1. Mo4CrSi3 (I4/mcm), +0.5% biaxial strain in the (100) plane: r2SCAN unit cell dimension c 4.796 Å, calculated density 7.841 g/cm3, average nearest-neighbor distance ⟨d_NN⟩ 2.489 Å, shortest Cr–neighbor distance in the first coordination shell 2.398 Å, longest Cr–X distance (X = first-shell neighbor) 2.468 Å, strain perpendicular to the (100) plane -0.379 %
2. AuSbO2 (R-3m, rhombohedral), -1% (0001) biaxial strain: r2SCAN (remark: doubtful) unit cell dimension c 18.47 Å, average nearest-neighbor distance ⟨d_NN⟩ 2.100 Å
3. LiZnCdGaSe4 (I-4), +1.5% biaxial strain in the (110) plane: HSE06 unit cell dimension c 11.47 Å, calculated density 4.713 g/cm3, average nearest-neighbor distance ⟨d_NN⟩ 2.482 Å, shortest Li–neighbor distance in the first coordination shell 2.567 Å, longest Li–X distance (X = first-shell neighbor) 2.591 Å, strain perpendicular to the (110) plane -1.194 %
4. CdSe (P42/mnm, tetragonal), +4.5% (100) biaxial strain: HSE06 unit cell dimension c 4.565 Å, calculated density 5.105 g/cm3, average nearest-neighbor distance ⟨d_NN⟩ 2.688 Å, shortest Cd–neighbor distance in the first coordination shell 2.688 Å, longest Cd–X distance (X = first-shell neighbor) 2.753 Å, strain perpendicular to the (100) plane -6.641 %; vs measured: unstrained CdSe (P63mc): density = 5.74 g/cm³ (300 K)
5. Zn3Ga2Se6 (R3), -2% biaxial strain in the (10-10) plane: r2SCAN unit cell dimension c 18.96 Å, calculated density 5.233 g/cm3, average nearest-neighbor distance ⟨d_NN⟩ 2.397 Å, shortest Ga–neighbor distance in the first coordination shell 2.409 Å, longest Ga–X distance (X = first-shell neighbor) 2.423 Å, strain perpendicular to the (10-10) plane 1.560 %
6. MoTlOF2 (P4/mmm, tetragonal), Pmmm ordering: PBEsol unit cell dimension c 4.304 Å, calculated density 8.270 g/cm3, average nearest-neighbor distance ⟨d_NN⟩ 2.206 Å
7. La8P3NS3 (R-3m, rhombohedral), +2% (10-10) biaxial strain: PBEsol unit cell dimension c 20.46 Å, calculated density 5.402 g/cm3, average nearest-neighbor distance ⟨d_NN⟩ 2.799 Å, shortest S–neighbor distance in the first coordination shell 2.927 Å, longest S–X distance (X = first-shell neighbor) 2.984 Å, strain perpendicular to the (10-10) plane -1.907 %
8. Cs3Ag2I (P4/mmm), -3% uniaxial strain along [100]: HSE06 unit cell dimension c 13.94 Å, calculated density 4.271 g/cm3, average nearest-neighbor distance ⟨d_NN⟩ 3.950 Å, shortest Ag–neighbor distance in the first coordination shell 3.937 Å, longest Ag–X distance (X = first-shell neighbor) 4.699 Å, mean lateral strain ε_lat 0.563 %
9. L10 AuCu (P4/mmm), -4.5% biaxial strain in the (100) plane: r2SCAN unit cell dimension c 3.397 Å, calculated density 15.01 g/cm3, average nearest-neighbor distance ⟨d_NN⟩ 2.677 Å, shortest Au–neighbor distance in the first coordination shell 2.677 Å, longest Au–X distance (X = first-shell neighbor) 3.109 Å, strain perpendicular to the (100) plane 8.761 %; vs measured: unstrained AuCu (tetra-auricupride, P4/mmm): density = 15.03 g/cm³; unstrained AuCu (P4/mmm): a = 2.8, c = 3.67 Å (diffraction)
10. CdZn2O3 (P3m1, trigonal), +2.25% (10-10) biaxial strain: r2SCAN unit cell dimension c 17.09 Å, calculated density 5.979 g/cm3, average nearest-neighbor distance ⟨d_NN⟩ 2.026 Å, shortest Cd–neighbor distance in the first coordination shell 2.171 Å, longest Cd–X distance (X = first-shell neighbor) 2.226 Å, strain perpendicular to the (10-10) plane -2.771 %
11. Ta4AlW5 (P4/mmm, tetragonal), +1.2% (100) biaxial strain: r2SCAN unit cell dimension c 15.57 Å, calculated density 16.59 g/cm3, average nearest-neighbor distance ⟨d_NN⟩ 2.778 Å, shortest Al–neighbor distance in the first coordination shell 2.694 Å, longest Al–X distance (X = first-shell neighbor) 3.317 Å, strain perpendicular to the (100) plane -1.242 %
12. Ca2Au5Al2 (P4/mmm, tetragonal), +0.5% (100) biaxial strain: r2SCAN unit cell dimension c 8.669 Å, calculated density 10.11 g/cm3, average nearest-neighbor distance ⟨d_NN⟩ 2.719 Å, shortest Au–neighbor distance in the first coordination shell 2.521 Å, longest Au–X distance (X = first-shell neighbor) 3.255 Å, strain perpendicular to the (100) plane -0.555 %
13. Sn8GePb7 (P-4, tetragonal), -0.8% (110) biaxial strain: r2SCAN unit cell dimension c 13.28 Å, calculated density 6.935 g/cm3, average nearest-neighbor distance ⟨d_NN⟩ 2.840 Å, shortest Pb–neighbor distance in the first coordination shell 2.772 Å, longest Pb–X distance (X = first-shell neighbor) 2.973 Å, strain perpendicular to the (110) plane 0.657 %
14. Pd2Co3In3 (P-62m, hexagonal): r2SCAN (remark: doubtful) unit cell dimension c 3.835 Å
15. C7H5F2NO (P21, monoclinic): r2SCAN+D3(BJ) (remark: doubtful: two programs disagree under rVV10) unit cell dimension c 8.413 Å; vs measured: a = 4.468, b = 8.486, c = 8.881 Å (single crystal, 123 K, single-crystal X-ray diffraction, on the paper's own axes)
16. RuIr8 (I4/mmm), -1.5% uniaxial strain along [100]: r2SCAN unit cell dimension c 3.865 Å, calculated density 21.46 g/cm3, average nearest-neighbor distance ⟨d_NN⟩ 2.666 Å, shortest Ru–neighbor distance in the first coordination shell 2.668 Å, longest Ru–X distance (X = first-shell neighbor) 2.708 Å, mean lateral strain ε_lat 0.344 %